DFT results

[PET-OMat-S (machine-learned potential)] θ-tantalum nitride: volume = 11 Å³/atom; vs observed: volume = 10.78 Å³/atom (diffraction)